Relaxed structures from a DFT study of 3C-SiC (F-43m) with Pb on 6.25% of the C sites (3.0×10²¹ cm⁻³); periodic array of neutral dopants, at the undoped r2SCAN lattice

They can include metastable forms, forms that only their symmetry keeps from distorting, and reference structures, such as a clean host or a free molecule. Many lattices were held, and may come from another functional.

A doped cell (PbSi16C15), relaxed in r2SCAN on the undoped crystal's lattice:
{"group": "I-43m", "cell": {"a": 8.713}, "sites": [["C", "6b", 0, 0, 0.5], ["C", "24g", 0.0001, 0.2578, 0.2578], ["Pb", "2a", 0, 0, 0], ["Si", "8c", 0.1525, 0.1525, 0.8475], ["Si", "24g", 0.1213, 0.1213, 0.376]]}
